| Compound | Space group | Case | Functional | Remark | Result | lab value |
|---|---|---|---|---|---|---|
| InGaNAs | P3m1 | +3.6% uniaxial strain along [1-100] | AM05 | - | N(EF) 0.283 states/eV per atom; E(ε) − E(0) 1.706 meV atom⁻¹; uniaxial stress (tension positive) 0.619 GPa | - |
| Sn4CuAu3 | P-3m1 | -2% biaxial strain in the (0001) plane | AM05 | - | N(EF) 0.340 states/eV per atom; E(ε) − E(0) 8.292 meV atom⁻¹; average in-plane normal stress (+ tensile, − compressive) -3.178 GPa | - |
| L10 NiFe | - | at 5 GPa | PBEsol | - | N(EF) 0.602 states/eV per atom; average electron speed at the Fermi level 4.752 10⁵ m/s; near-EF spin polarization -23.98 %; maximum local spin moment 2.490 μ_B | NiFe (alloy, Fm-3m) at ambient pressure: ordered moment = 2.6 μB (for Fe, neutron diffuse scattering) |
| AuBiO₂ | #99 | on the lattice of AgBiO2 | r2SCAN | - | N(EF) 0.120 states/eV per atom | - |
| ordered Ta₀.₅Nb₀.₅N | #187 | - | MS2 | - | N(EF) 0.175 states/eV per atom; average electron speed at the Fermi level 4.567 10⁵ m/s | - |
| ScCd₄ | #87 | -1% uniaxial strain along [001] | AM05 | - | N(EF) 0.527 states/eV per atom | - |
| CoFe | #74 | started as C2/m | PBE | - | N(EF) 0.659 states/eV per atom; average electron speed at the Fermi level 3.824 10⁵ m/s; near-EF spin polarization -57.77 %; maximum local spin moment 2.701 μ_B; ΔE (vs. Imma phase) -0.07 meV atom⁻¹ | Fe0.5Co0.5 (alloy): ordered moment = 2.9 μB (for Fe, neutron diffraction) |
| Ti | P6/mmm | - | revPBE | - | N(EF) 0.846 states/eV per atom | - |
| CeZr₃ | #221 | - | revPBE | - | N(EF) 1.950 states/eV per atom; average electron speed at the Fermi level 2.998 10⁵ m/s | - |
| platinum diselenide (PtSe₂) | #194 | - | PBE+D3(BJ) | - | N(EF) 0.499 states/eV per atom; ΔE vs. 1T structure 405.9 meV atom⁻¹ | - |
| NiZnGe₂ | #164 | on the lattice of NiZnSn2 | TPSS | - | N(EF) 0.465 states/eV per atom; average electron speed at the Fermi level 6.777 10⁵ m/s | - |
| Hf₂NbC₃ | #164 | on the lattice of Ta2NbC3 | PW91 | - | N(EF) 0.254 states/eV per atom | - |
| La₂O₂In₂Se₃S | - | nanosheet | PBE | - | N(EF) 0.275 states/eV per atom | - |
| ordered Si₀.₅Ge₀.₅ | #225 | - | revPBE | - | N(EF) 0.475 states/eV per atom; average electron speed at the Fermi level 13.85 10⁵ m/s | - |
| WTaGeSi₃ | #99 | - | LDA | - | N(EF) 0.229 states/eV per atom | - |
| rock-salt cadmium telluride | - | +1% biaxial strain in the (001) plane, other dimensions held | r2SCAN | doubtful | N(EF) 0.406 states/eV per atom | - |